PBEsol gives VFe (Imma) a net magnetization of 0.38 Bohr magnetons per atom. Measurements on VFe (Pm-3m) find a net moment of 0.41 μB/atom (roughly). HISS predicts that Fe$_3$PdNi$_{12}$ (P4/mmm) (remark: doubtful: the cell isn't fully relaxed) has a net magnetization of 1.28 Bohr magnetons per atom. BEEF-vdW predicts that MnFeIr$_2$Co$_2$Pb$_2$ (P$\bar{4}$m2) (in the unit cell of MnFeIr$_2$Co$_2$Ga$_2$) has a net magnetization of 1.25 Bohr magnetons per atom. AM05 gives MnFe$_3$ (P6$_3$/mmc) a net magnetization of 0.00 Bohr magnetons per atom.